Calculated properties

| Compound | Symmetry | Case | Theory | Volume [Å³/atom] | expt. |
|---|---|---|---|---|---|
| hexagonal Pt6GeSi2 | P-6, #174 | - | rev-vdW-DF2 | 15.2 | - |
| monoclinic ordered InSe0.625S0.375 | Pm, #6 | - | PBE+D3(BJ) | 28.4 | - |
| monoclinic Hf2Zr2NbN5 | Cm, #8 | - | GGA-PBEsol | 11.4 | - |
| hexagonal SiP2O7 | P6_3/m, #176 | started as P63/m | MACE-MPA-0+D3(BJ) (machine-learned potential) | 11.7 | SiP2O7 (P21/c): volume = 11.01 Å³/atom (diffraction) |